FeB₃N₄ (P6̄m2, no. 187), at a pressure of 0.5 GPa / PBE+D3(BJ) / mean atomic volume: 10.0 Å3/atom
GeZnO₂ (P3m1, no. 156) / vdW-DF-C09 / mean atomic volume: 14.0 Å3/atom
PbBaPBr (Pmm2, no. 25) / LAK / mean atomic volume: 45.9 Å3/atom
Li₂Ba₂CS (P6̄m2, no. 187) / GGA-PBEsol / mean atomic volume: 21.2 Å3/atom
Ni5Pd3 (I4/mmm), +1% biaxial strain in the (001) plane / MACE-MPA-0 (machine-learned potential) / mean atomic volume: 12.8 Å3/atom
Al4GaN5 (R3m) / PET-MAD-S 1.6 (machine-learned potential) / mean atomic volume: 10.6 Å3/atom
CaMgO₂ (P3m1, no. 156) / MACE-MPA-0 (machine-learned potential) / mean atomic volume: 15.2 Å3/atom
SnCd₂MgO₄ (P3m1, no. 156) / LDA / mean atomic volume: 15.3 Å3/atom
SiGe (Pmma, no. 51) / GGA-PBE / mean atomic volume: 22.1 Å3/atom
Zn₄CrMg (P6₃mc, no. 186) / GGA-PBE / mean atomic volume: 15.6 Å3/atom
rock-salt europium sulfide / GGA-PBE / mean atomic volume: 24.8 Å3/atom [lab value: volume 26.58 Å³/atom (diffraction)]
Tl₃SbCl₆ (Fm3̄m, no. 225), at a pressure of 3 GPa / GGA-PBE / mean atomic volume: 32.0 Å3/atom
hafnium silicate (P4̄2₁m, no. 113), at a pressure of 5 GPa / PET-MAD-S 1.6 (machine-learned potential) / mean atomic volume: 9.8 Å3/atom [lab value: HfSiO4 (I41/amd) at ambient pressure: volume 10.73 Å³/atom (diffraction)]
beta-tin telluride / GGA-PBEsol / mean atomic volume: 31.1 Å3/atom [lab value: volume 31.11 Å³/atom (diffraction)]
MgB₂TiO₆ (R3̄, no. 148) / GGA-PBE / mean atomic volume: 9.5 Å3/atom
Ti₂BiKO₆ (Fm3̄m, no. 225), at a pressure of 6 GPa / r²SCAN / mean atomic volume: 11.4 Å3/atom
trigonal Te (P3121) / GGA-PBE / mean atomic volume: 35.0 Å3/atom [lab value: volume 33.94 Å³/atom (diffraction)]
tetragonal perovskite lead titanate, ε_[110] = +1.5%, uniaxial / GGA-PBEsol / mean atomic volume: 12.5 Å3/atom [lab value: unstrained PbTiO3 (P4mm): volume 12.68 Å³/atom (298 K, diffraction)]
Ge₅Si (Imm2, no. 44), (001)-plane biaxial strain: -0.75% / LDA / mean atomic volume: 21.2 Å3/atom
Cs2ZrF4Br2 (P4/mmm), -1% uniaxial strain along [001] / PET-MAD-S 1.6 (machine-learned potential) (remark: doubtful: it relaxed to a cell whose proportions differ from the given one's by over 8%) / mean atomic volume: 25.0 Å3/atom
Al₃GaO₆ (R3, no. 146), (0001)-plane biaxial strain: -2.4% / SevenNet-l3i5 (machine-learned potential) / mean atomic volume: 8.7 Å3/atom
TiZrSrBaO₆ (Pmm2, no. 25) / GGA-PBEsol / mean atomic volume: 13.4 Å3/atom
NbW₃ (Cmmm, no. 65) / PW91 / mean atomic volume: 16.6 Å3/atom
Al₂ScInN₄ (P3m1, no. 156), at a pressure of 6 GPa / PET-OMat-S (machine-learned potential) / mean atomic volume: 12.5 Å3/atom